Cs3Ag2Cl5 in P4/mmm, No. 123; PET-MAD-S 1.6 (machine-learned potential); lowest optical phonon at the zone centre (negative if imaginary) -65.01 cm⁻¹
In2TeS in Fmmm; DFT (PBEsol); volume 28 Å³ per atom
BaMn2SbBi in P3m1, No. 156; optB88-vdW; density of states within about 0.2 eV of the Fermi level 0.313 states/eV per atom; largest spin moment on one atom 3.690 μB
ScAl2N3 in P63mc, No. 186, cell parameters taken from GaAl2N3; DFT (PBEsol); mean distance to the nearest neighbour 1.878 Å; mean distance from the Sc site to its 4 nearest neighbours 1.991 Å
HfSnSi2O8 in I-4m2, No. 119; DFT (PBE); hole mass (harmonic mean over directions) 2.408 m_e; shear modulus (Hill average) 92.42 GPa; Young's modulus (Hill average) 239.5 GPa; elastic constant C11 354.9 GPa; elastic constant C12 50.88 GPa
ZnSnO3 (zinc tin trioxide) in C2/m, No. 12, ε_[010] = -2%, uniaxial; DFT (PBEsol); mean electron effective mass 0.17 electron masses
ScLu2AlO6 in P-6m2; DFT (PBE); volume 13 Å³ per atom
Pd4GeSi in P-6m2; DFT (PBE); volume 15 Å³ per atom
NbV4Si3 in I4/mcm, +3.6% biaxial strain in the (001) plane, other dimensions held; DFT (PBEsol); density of states within about 0.4 eV of the Fermi level 0.816 states/eV per atom; energy relative to the unstrained cell 51.02 meV/atom; mean in-plane stress, positive in tension 15.69 GPa
Ca3Pd6NiP4 in C2/m, No. 12; DFT (PBE); theoretical gap between filled and empty bands at the mesh's k-points, which can be wider than the band gap (0 if under 0.1 eV) 0.00 eV
In2Al2SbAs3 in Pm, No. 6; r2SCAN meta-GGA (remark: doubtful); hole mass (harmonic mean over directions) 0.169 m_e
CdHgZn3S5 in R3m, No. 160, (0001) in-plane biaxial strain of +1.6%, no out-of-plane cell relaxation; WC; hole mass (harmonic mean over directions) 0.340 m_e; energy relative to the unstrained cell 4.996 meV/atom; mean in-plane stress, positive in tension 2.219 GPa
MoReTe4 in Cm, No. 8; optB88-vdW; volume 27 Å³ per atom
chalcopyrite silver aluminium diselenide, ε_biax = -4.5% in the (100) plane; DFT (PBE); energy relative to the unstrained cell 18.54 meV/atom; mean in-plane stress, positive in tension -2.622 GPa
Co2NiIn in I4/mmm, No. 139, ε_biax = +1.2% in the (001) plane; PET-OMat-S (machine-learned potential); volume 13 Å³ per atom
tetrataenite (NiFe), (100) in-plane biaxial strain of +3%, no out-of-plane cell relaxation; WC; net magnetic moment 1.6 μB per atom [observed: unstrained NiFe (alloy, Fm-3m): saturation moment per atom = 1.64 μB (magnetic induction)]